Be$_3$SiAs$_2$Te$_2$ [#115] (start: r²SCAN) was studied in G0W0 from r2SCAN, where its smallest direct energy gap from single-shot GW with r²SCAN orbitals and eigenvalues equals 1.90 eV and its offset of the smallest direct gap above the band gap in G0W0 starting from r2SCAN equals 0.02 eV.

Within the Wannier-Mott model (on r2SCAN's masses and permittivity), CaHgTi2O6 [P42/nmc] (remark: by the Wannier-Mott model) is found to have a calculated E$_b$ of the optical-gap exciton of 0.13 eV.

Within r²SCAN, CoNi$_3$(0001) [#194] is found to have a surface formation energy of 2.13 J/m^2.

Within LDA, YGe$_3$ [#63] is found to have an elastic shear modulus of 61 GPa and a Young's modulus (Y) of 148 GPa.

Fe$_6$Be$_3$Ga$_2$Si$_5$(110) [#123] was studied in GGA-PBEsol, where its electron work function equals 4.77 eV.

As measured, FeGe (P213) has a volume of 12.89 Å³/atom (diffraction). FeGe [#62] was studied in r²SCAN, where its mean atomic volume equals 13.8 Å³/atom.

Within r²SCAN, HfZrCu [#69] is found to have a density of 9.86 g/cm³, an energy relative to the most stable decomposition products of 36 meV/atom, a cohesion energy of 5.42 eV atom⁻¹ and a DOS at E$_F$ of 0.95 per eV per atom.

Be2ThB2O7 [Pmn21] was studied in HSE06 with spin-orbit coupling, where its ΔE$_g$ (smallest vertical gap minus band gap, HSE06 with SOC) equals 0.00 eV and its HSE06 energy gap without minus with spin-orbit interaction equals 0.03 eV.

layered LiNbO$_2$ was studied in HSE, where its calculated smallest direct band-gap energy E$_g$,dir equals 2.41 eV and its calculated band gap including spin-orbit coupling equals 2.35 eV.

Mg$_2$CuAgSb$_2$ [#120] was studied in HSE, where its calculated bandgap energy equals 0.20 eV.

Within r²SCAN, NaBiS$_2$ [#166] is found to have a density of 5.15 g/cm³, an energy relative to the most stable decomposition products of -95 meV/atom and a cohesion energy of 3.20 eV atom⁻¹.

Within r²SCAN, Sr$_4$GeSiB$_4$O$_{14}$ [#1] is found to have a high-frequency dielectric constant of 2.93, a minimum optical phonon frequency at q = 0 of 97 cm⁻¹ and a max. Gamma-point phonon frequency (incl. LO/TO splitting) of 1472 cm⁻¹.